Computed values

crystal  symmetry  method  result  observed
NaCl-type PrAs  -  PBE+D3  ΔH<sub>f</sub> -1.51 eV/atom  formation enthalpy = -73.4 kcal/mol (NaCl structure)
inverse Heusler Fe<sub>2</sub>CoGa  -  BEEF-vdW  spin moment per Fe atom 2.64 μB; spin moment per Co atom 1.30 μB  -
tetragonal CsO2  I4/mmm  vdW-DF3-opt2  atomic volume 22.5 Å3/atom  volume = 24.55 Å³/atom (diffraction)
Cs2SnP2Se6  P21/c  r2SCAN0  unit-cell parameter a 10.206 Å; lattice parameter b 12.980 Å; c 11.519 Å; beta 94.63 degrees  -